| formula | space group | case | theory | remark | result | experiment |
|---|---|---|---|---|---|---|
| Hf3Si3N8 | No. 5 | - | HSE06@PBE | - | calculated largest energy gap near the Fermi level 3.062 eV; calculated E_LUMO − E_HOMO 3.062 eV | - |
| Ga2Al3P3Sb2 | No. 44 | neutral Ga on the P site (GaP) (next to 4 Al), periodic cell with 30 atoms | TASK | doubtful | calculated largest energy gap near the Fermi level 0.840 eV | - |
| MgCu2-type ZrFe2 | - | neutral Zr on the Fe site (ZrFe), periodic cell with 24 atoms | r2SCAN meta-GGA | - | average DOS within approximately ±0.4 eV of the Fermi level 0.631 states/eV per atom; electron spin polarization in an energy window around E_F 2.34 %; total spin moment m_s of the cell 26 Bohr magnetons; largest local spin magnetic moment μ_spin 2.448 Bohr magnetons | - |
| Ba8Pd3Cu | R-3m | - | HSE06 hybrid DFT | - | average DOS within approximately ±0.4 eV of the Fermi level 0.653 states/eV per atom | - |
| Hf3Ge2 | No. 127 | (101) facet, t_film = 4.9 Å | HSE06 hybrid DFT | - | calculated energy band gap 0.00 eV | bulk Hf3Ge2 (P4/mbm): band gap = 0 eV (metallic, no gap) |
| TaPd | No. 123 | (110) facet, t_film = 9.8 Å | r2SCAN meta-GGA | - | vacuum work function 4.27 eV | - |
| La2Au4Ga3Sb | P-4m2 | neutral Ga-on-Au antisite (site 2 of 3), 30-atom cell, from the pure elements | r2SCAN meta-GGA | - | formation energy 0.09 eV | - |
| NbSi | No. 198 | neutral H at an interstitial site (H_i), periodic cell with 32 atoms | HSE12 | - | average DOS within approximately ±0.4 eV of the Fermi level 0.269 states/eV per atom | - |
| Nb2Mo2S5Se3 | No. 1 | Sb-for-Se substitution (SbSe) (site 1 of 3), 1 in every 6 substituted | HSE06+D3(BJ) | doubtful: the cells may differ in a second way, such as a distortion that only some of them made, so their differences needn't come from the stated change | substitutional energy 1.67 eV | - |
| NbW4S8Se2 | No. 8 | neutral vacant W site (VW) (next to 4 S and 2 Se), periodic cell with 30 atoms | HSE06 hybrid DFT | - | average DOS within approximately ±0.4 eV of the Fermi level 0.221 states/eV per atom | - |
| BaRu2O6 | Pbam | - | vdW-DF-cx | doubtful: it includes the strain energy of another functional's geometry | E_f -1.57 eV/atom | - |
| K2LiGaP2 | No. 72 | - | r2SCAN meta-GGA | doubtful | directional harmonic mean hole mass ⟨1/m_h*⟩⁻¹ 0.887 mₑ | - |